First-principles data

When the (100) surface of HfZr5N5 (C2/m) (4.8 Å film) is calculated with DFT-PBEsol, the work function is 3.1 eV. When the (010) surface of Mn2Rh3Si (Cmmm) (18.9 Å film) is calculated with DFT-r2SCAN, the work function is 4.7 eV. When Ti2MoCu(110) (P4/mmm, #123) (4.5 Å film) is calculated with DFT-HSE06, the work function is 4.2 eV. When a sheet of PoBiBr (P3m1) (3 layers) is calculated with rVV10 (remark: doubtful: the k-mesh, or the interpolation on it, may be too coarse), the work function is 3.9 eV. We ran vdW-DF-C09 on a substitutional chlorine impurity at the selenium site (ClSe) (next to 1 Nb and 2 Ti) in a sheet of Nb2TiSe6 (1 in 18) and found that its work function is 5.3 eV. When the (001) surface of AuSn3Sb (P21/c) (11.9 Å film) is calculated with PBEsol+D3(BJ), the work function is 4.2 eV. We ran DFT-HSE06 on MnBiO4(110) (I41/amd, #141) (10.2 Å film) and found that its work function is 6.3 eV. We ran rev-vdW-DF2 on a two-dimensional structure of 1T'-molybdenum ditelluride (2 layers) and found that its work function is 4.7 eV. As measured, MoTe2 (1T' (monoclinic), P21/m) has a work function of 4.5 eV (film, UPS). When Ba2Pt6AlP(11-20) (R-3m, #166) (6.5 Å film) is calculated with DFT-PBEsol, the work function is 4.4 eV. When HfTa5W6(001) (Immm, #71) (20.5 Å film) is calculated with r²SCAN+SOC, the work function is 4.9 eV. We ran DFT-r2SCAN on RuPdGa2(110) (Fm-3m, #225) (6.4 Å film) and found that its work function is 4.8 eV. We ran DFT-PBEsol on Pt3Ni(11-20) (R-3m, #166) (8.2 Å film) and found that its work function is 5.3 eV. We ran DFT-PBEsol on L12 YPd3(111) (4.7 Å film) and found that its work function is 4.1 eV. We ran DFT-PBEsol on Rh2Zn4GeSi(11-20) (P-6m2, #187) (10.2 Å film) and found that its work function is 4.8 eV. We ran DFT-HSE06 on the (10-10) surface of Co2NiGa3 (P-3m1) (10.5 Å film) (remark: doubtful) and found that its work function is 4.5 eV. When LaPd2GaGe(100) (P4/nmm, #129) (4.3 Å film) is calculated with rev-vdW-DF2, the work function is 3.8 eV.